* BiAg3S2Te2 (space group No. 5): HSE06 computed band gap 0.00 eV
* In4NAs3 (space group No. 156): HISS average volume per atom 24.4 Å3/atom
* TaNa3Se3S (space group No. 8): SevenNet-0 (machine-learned potential) B0 18 GPa
* Pb6SSe5 (space group C2/m): r2SCAN formation energy -0.68 eV per atom
* AuZnGe (space group F-43m): vdW-DF3-opt1 electronic density of states near the Fermi level (within about 0.2 eV) 0.301 states/eV per atom, mean Fermi speed 10.25 10⁵ m/s
* rock-salt NaBr (space group Fm-3m): PBEsol average volume per atom 25.9 Å3/atom; vs expt.: volume = 26.64 Å³/atom (diffraction)
* GaNiRuSi (space group No. 47), in the RuNiGaAl lattice: r2SCAN+rVV10 electronic density of states near the Fermi level (within about 0.2 eV) 0.593 states/eV per atom, mean Fermi speed 3.724 10⁵ m/s, maximum atom-resolved spin moment 0.000 μ_B
* Mo5W (space group No. 65): r2SCAN EPC constant λ 0.387, electron mean free path (EMFP) at 300 K 13.13 nm
* BiAlZn2O6 (space group No. 146), -3% equibiaxial strain in (11-20), other strain components zero: PBE0 computed lowest direct band-gap energy E_dir 3.480 eV
* ordered Cd0.2Hg0.6Zn0.2S (space group No. 160), P = 0.5 GPa: r2SCAN50 computed band gap 3.36 eV
* germanium disulfide (GeS2) (space group No. 122), -1.2% uniaxial strain parallel to [110]: PBEsol on HSE06 bands + spin-orbit coupling isotropically averaged electron mobility μe at 300 K 17.48 cm²/Vs, μe along the stress axis at 300 K 14.57 cm²/Vs, average μe perpendicular to the stress direction at T = 300 K 18.93 cm²/Vs, Tr(μh)/3 at T = 300 K 28.83 cm²/Vs, μp (∥ stress, 300 K) 24.92 cm²/Vs, average hole mobility perpendicular to the stress at 300 K 30.78 cm²/Vs
* Pb3Se2Te (space group P21/m): GW (G₀W₀@r2SCAN) computed band gap 0.95 eV